DFT results

Calculations on Mo$_{2}$Co (space group Fm-3m) (at 6 GPa) with r2SCAN+rVV10 yield an average DOS within approximately ±0.2 eV of the Fermi level of 1.139 states/eV per atom and a mean Fermi velocity ⟨v$_{F}$⟩ of 3.627 10⁵ m/s. Calculations on Sn4SiGe3 (space group Cm) (-1.5% biaxial strain in the (001) plane) with PET-OMAD-S (machine-learned potential) yield a strain energy E$_{s}$ of 3.426 meV/atom and a mean biaxial stress (tension positive) of -1.332 GPa. Calculations on R8 germanium (at 2.5 GPa) with GFN1-xTB (tight binding) yield an average DOS within approximately ±0.2 eV of the Fermi level of 0.089 states/eV per atom. Calculations on ZrTaNb2N4 (space group P-6m2) with rev-vdW-DF2 yield an average DOS within approximately ±0.2 eV of the Fermi level of 0.226 states/eV per atom. With r2SCAN+D3(BJ), we obtain for Ga2SeS (space group R3m) a formation energy per atom of -0.7 eV atom⁻¹. Calculations on cuprite (cuprous oxide) (-1.5% uniaxial strain along [001]) with GGA-PBE yield a strain energy E$_{s}$ of 0.300 meV/atom and a uniaxial stress (tension positive) of -0.350 GPa. Calculations on ordered Si$_{0.5}$Ge$_{0.5}$ (space group R-3m) with GFN1-xTB (tight binding) yield a C44 of 34.23 GPa. Calculations on BaAl2ZrO6 (space group R32) (at 2 GPa) with GGA-PBEsol (remark: without LO-TO splitting) yield a maximum zone-center phonon frequency (no LO-TO splitting) of 760 1/cm. Calculations on Ba$_{2}$HfZrSe$_{6}$ (space group P-3m1) with PET-MAD-S 1.6 (machine-learned potential) yield a formation energy per atom of -1.9 eV atom⁻¹. Calculations on GeSiCSn (space group R3m) (+2% uniaxial strain along [0001]) with DFT-LDA yield a V/N of 18 Å^3/atom. With DFT-LDA, we obtain for a sheet of PtTaVS$_{6}$ a formation energy per atom of -0.8 eV atom⁻¹. With WC, we obtain for AlN (aluminum nitride) (on the lattice of GaN) a calculated energy band gap of 3.4 eV. Measurements on unstrained AlN (2H, P63mc) find a band gap of 6.2 eV (300 K). With GGA-PBEsol, we obtain for Nb5As6 (space group P63/mcm) a V/N of 18 Å^3/atom. With GFN1-xTB (tight binding), we obtain for CoNiSi$_{4}$ (space group P4/mmm) (-4.5% biaxial strain in the (001) plane) a lowest optical phonon frequency at Γ (imaginary shown as negative) of 87.54 1/cm. With PBE+D3(BJ), we obtain for Sb$_{2}$BP$_{2}$As (space group Cm) a calculated energy band gap of 0.0 eV. Calculations on CoAgSi$_{2}$ (space group Pmn2$_{1}$) with r²SCAN (remark: doubtful: it includes the strain energy of another functional's geometry) yield a formation energy per atom of 0.2 eV atom⁻¹. With GGA-PBEsol, we obtain for LuGa$_{3}$ (space group Pm-3m) an average DOS within approximately ±0.2 eV of the Fermi level of 0.390 states/eV per atom. With MACE-MPA-0 (machine-learned potential), we obtain for a sheet of ScSbSe$_{2}$Te (+0.5% biaxial strain in its plane) (remark: without LO-TO splitting) a maximum zone-center phonon frequency (no LO-TO splitting) of 267 1/cm. Calculations on MgAgAs-type ScAuSn (+3% uniaxial strain along [001], other dimensions held) with GGA-PBE yield an average distance from each atom to its closest neighbor of 2.848 Å, a shortest Sn–neighbor distance in the first coordination shell of 2.848 Å and a maximum first-shell bond length around tin of 2.848 Å. Calculations on Ta$_{6}$C$_{2}$N (space group P312) (+0.75% biaxial strain in the (0001) plane) with r²SCAN yield an average DOS within approximately ±0.2 eV of the Fermi level of 0.309 states/eV per atom. With GGA-PBEsol, we obtain for rock-salt lithium hydride (remark: without LO-TO splitting) a maximum zone-center phonon frequency (no LO-TO splitting) of 622 1/cm. In experiments on it, the highest zone-centre phonon is 592 cm⁻¹ (zone-centre TO phonon). Calculations on orthorhombic lanthanum indate (+0.75% uniaxial strain along [010]) with MACE-MPA-0 (machine-learned potential) yield a V/N of 14 Å^3/atom. As measured, unstrained LaInO3 (Pnma) has a volume of 13.97 Å³/atom (295 K, diffraction). Calculations on wurtzite ZnTe (space group P63mc) with PET-OMAD-S (machine-learned potential) yield a G$_{Hill}$ of 23.30 GPa, an aggregate Young's modulus Y (VRH) of 60.21 GPa, a C11 of 81.17 GPa, a C12 of 36.54 GPa, a C13 of 26.26 GPa and a C33 of 94.03 GPa. Experimentally, ZnTe (F-43m) has a shear modulus of 23.4 GPa and a Young's modulus of 61.1 GPa. Calculations on Ba$_{4}$Hf$_{3}$ZrS$_{12}$ (space group P-1) (-1% uniaxial strain along [001]) with r²SCAN yield a conduction-band effective mass of 0.32 m_e. Calculations on CrWN2 (space group Pmm2) (+4.5% shear strain between [010] and [001]) with PET-OMAD-S (machine-learned potential) yield a strain energy E$_{s}$ of 9.444 meV/atom and a shearing stress of 7.851 GPa. With LAK, we obtain for MnCo$_{2}$Ni (space group P4/mmm) an average DOS within approximately ±0.2 eV of the Fermi level of 0.572 states/eV per atom, a mean Fermi velocity ⟨v$_{F}$⟩ of 4.567 10⁵ m/s, a DOS spin polarization near E$_{F}$ of -51.48 % and a largest local spin magnetic moment μ$_{spin}$ of 3.378 μB. With GGA-PBE, we obtain for PbGeBr$_{4}$ (space group C2/m) (on the lattice of PbGeCl4) (remark: doubtful) a conduction-band effective mass of 0.37 m_e. Calculations on B$_{4}$N$_{3}$P (space group P-6m2) with DFT-LDA yield a calculated energy band gap of 0.3 eV. With PET-OMat-S (machine-learned potential), we obtain for WFeCu$_{2}$Sb$_{2}$ (space group P4mm) (+3% uniaxial strain along [110]) a V/N of 17 Å^3/atom. Calculations on Ga2AlN3 (space group Cmc21) with HSE06@PBE yield a calculated lowest direct bandgap of 3.972 eV. In the lab, Ga2AlN3 (alloy, P63mc) shows a band gap of 4.09 eV (film, photoluminescence peak). Calculations on IrSn4 (space group Ccce) (-0.75% biaxial strain in the (001) plane) with GGA-PBEsol (remark: doubtful) yield an average DOS within approximately ±0.2 eV of the Fermi level of 0.449 states/eV per atom and a strain energy E$_{s}$ of 1.076 meV/atom. With PBE+D3(BJ), we obtain for SbB$_{3}$N$_{4}$ (space group Pmm2) a formation energy per atom of 0.0 eV atom⁻¹.